Computed values

Q: What does PET-OMat-S (machine-learned potential) give for the Ti-Co-Ga compound Ti4CoGa3 (#25)?
A: The isotropic shear modulus μ (Hill approximation) is 58.84 GPa, the Young's modulus (Voigt–Reuss–Hill average) is 152.2 GPa, the ν_VRH is 0.293, the longitudinal acoustic velocity (polycrystalline average) is 5.725 km/s, the shear sound speed (polycrystalline) is 3.098 km/s and the Debye temperature Θ_D from the average sound velocity is 412.3 K.

Q: What does MACE-MPA-0+D3(BJ) (machine-learned potential) give for C4H5NO4Se (P-1)?
A: The isotropic shear modulus μ (Hill approximation) is 6.23 GPa, the Young's modulus (Voigt–Reuss–Hill average) is 16.44 GPa and the ν_VRH is 0.320.

Q: What does PET-OMat-S (machine-learned potential) give for titanium vanadium tantalum carbide (TiV2TaC4) (#10)?
A: The isotropic shear modulus μ (Hill approximation) is 176.7 GPa, the Young's modulus (Voigt–Reuss–Hill average) is 438.1 GPa, the ν_VRH is 0.239, the longitudinal acoustic velocity (polycrystalline average) is 8.052 km/s, the shear sound speed (polycrystalline) is 4.713 km/s and the Debye temperature Θ_D from the average sound velocity is 725.1 K.

Task: estimate the PET-OMat-S+D3(BJ) (machine-learned potential) result for Bi4Sb2Se9 (#8).
Answer: isotropic shear modulus μ (Hill approximation) 19.23 GPa, Young's modulus (Voigt–Reuss–Hill average) 49.41 GPa and ν_VRH 0.285

Task: estimate the PET-OMat-S (machine-learned potential) result for the Hf-Ta-Nb compound HfTa3Nb4 (#139).
Answer: isotropic shear modulus μ (Hill approximation) 20.69 GPa, Young's modulus (Voigt–Reuss–Hill average) 59.48 GPa, highest phonon frequency at q = 0 for the cell used in the calculation 179.0 1/cm, relative energy vs. P4/mmm ordering 2.668 meV/atom, ν_VRH 0.437 and longitudinal acoustic velocity (polycrystalline average) 3.910 km/s

Task: estimate the HSE06 result for the Sc-Ag-Li-Al compound Sc4Ag2LiAl (#166) (remark: doubtful: differences from other cells or methods may come from unequal k-meshes, smearings or other settings).
Answer: isotropic shear modulus μ (Hill approximation) 38.69 GPa, Young's modulus (Voigt–Reuss–Hill average) 98.11 GPa, elastic constant C11 136.7 GPa, elastic constant C12 45.34 GPa, elastic constant C13 31.64 GPa and elastic constant C33 144.1 GPa

Task: estimate the PET-OMat-S (machine-learned potential) result for the Pt-Pd-Tl compound PtPd2Tl (#123).
Answer: isotropic shear modulus μ (Hill approximation) 36.49 GPa, Young's modulus (Voigt–Reuss–Hill average) 101.0 GPa, elastic constant C11 173.6 GPa, elastic constant C12 128.9 GPa, elastic constant C13 132.1 GPa and elastic constant C33 171.1 GPa

Q: What does PET-MAD-S 1.6 (machine-learned potential) give for zinc-blende CuCl?
A: The isotropic shear modulus μ (Hill approximation) is 9.91 GPa, the Young's modulus (Voigt–Reuss–Hill average) is 28.20 GPa, the elastic constant C11 is 67.95 GPa, the elastic constant C12 is 57.31 GPa, the elastic constant C44 is 15.02 GPa and the ν_VRH is 0.423.
Experimentally, it has a shear modulus of 8.9 GPa, a Young's modulus of 24.8 GPa, a C11 of 45.4 GPa (cubic, single crystal, 298 K), a C12 of 36.3 GPa (single crystal, 300 K), a C44 of 13.6 GPa (nantokite) and a Poisson's ratio of 0.396 (zincblende, Hill average from single-crystal stiffnesses, ultrasonic pulse).